DFT results

crystal & symmetry & expt. & theory & V/N [Å³/atom] \\
\hline
CsAlSiO$_4$ & P6$_3$, no. 173 & CsAlSiO4 (Pna21): volume = 16.22 Å³/atom (diffraction) & r²SCAN & 16.2 \\
Ni$_{12}$Sn$_3$Te$_2$ & Cmmm, no. 65 & - & r²SCAN & 13.9 \\
Pt2Si & I4/mmm & volume = 15.49 Å³/atom (diffraction) & r2SCAN+rVV10 & 15.3 \\
Pt$_3$B & C2/m, no. 12 & - & r²SCAN & 13.8 \\